Experiment gives EuTiO3 (Pm-3m) a Young's modulus of 280 GPa (from the resonant ultrasound elastic moduli of Li et al.), a C11 of 307.2 GPa (cubic perovskite, single crystal, 288 K, resonant ultrasound spectroscopy) and a C12 of 107.1 GPa (at 288 K, by resonant ultrasound spectroscopy, on a single crystal). At the r2SCANh level, cubic europium titanate shows a rigidity modulus μ of the isotropic aggregate of 122 GPa, an E (polycrystalline average) of 303 GPa, an orientation-averaged Poisson's ratio of 0.249, an elastic tensor component C11 of 373 GPa, an elastic tensor component C12 of 115 GPa and an elastic tensor component C13 of 115 GPa.
Measurements on HgCl2 (Pnma) find a = 12.735, b = 5.963, c = 4.325 Å (diffraction, on the paper's own axes). According to MS2, HgCl2 (mercuric chloride) in Pnma has an a of 13.014 Å, a b lattice parameter of 6.144 Å and a lattice constant c of 4.345 Å.
Measurements on NaBiO3 (R-3) find a volume of 14.31 Å³/atom (diffraction). At the vdW-DF-cx level, ilmenite NaBiO3 in R-3 shows a volume per atom of 14.7 A^3/atom.
At the r2SCAN+rVV10 level, β′-AlTiNi2 shows an E_f of -0.63 eV atom⁻¹.
Experiment gives Li2CO3 (C2/c) a volume of 9.73 Å³/atom (diffraction). According to r2SCAN0, zabuyelite (Li2CO3) in C2/c has a volume per atom of 9.5 A^3/atom.
According to r2SCAN0, hübnerite (manganese tungstate) has a calculated smallest direct band-gap energy E_g,dir of 4.74 eV.
According to r2SCAN0, MgAl2O4 spinel in Fd-3m (on the r2SCAN structure) has a calculated smallest direct band-gap energy E_g,dir of 8.44 eV.
As measured, CeS (Fm-3m) has a bulk modulus of 82 GPa (static compression). At the r²SCAN level, rock-salt cerium monosulfide shows a K_0 of 75 GPa.